DFT results

1. monoclinic Hf2ZrTiO8 [Cm]: GLLB-SC computed VBM–CBM gap 3.90 eV
2. trigonal Cd2SeTe [P3m1]: GW (G0W0@PBE) computed VBM–CBM gap 0.70 eV
3. trigonal Sn2S3Se [P3m1], P = 1 GPa: PBE+D3(BJ) computed VBM–CBM gap 0.58 eV
4. Li2SnWTe6 [R3]: HSEsol computed VBM–CBM gap 0.00 eV
5. Al2B3N5 [Cm], -4.5% biaxial strain in the (001) plane: GW (G0W0@PBE) computed VBM–CBM gap 3.65 eV
6. CdI2-type platinum dioxide, under biaxial strain of +1.2% in the (0001) plane: GW (G0W0@PBE) computed VBM–CBM gap 2.36 eV [experiment: PtO2 (P-3m1): band gap 1.8 eV (nanostructure, quoted from Jin et al.)]
7. orthorhombic Mg3B5C [Amm2], under biaxial strain of +2.4% in the (010) plane: vdW-DF-cx computed VBM–CBM gap 0.00 eV
8. cubic barium zirconate [Pm-3m]: PBEsol computed VBM–CBM gap 3.12 eV [experiment: band gap 5.0 eV (perovskite, powder, optical spectroscopy)]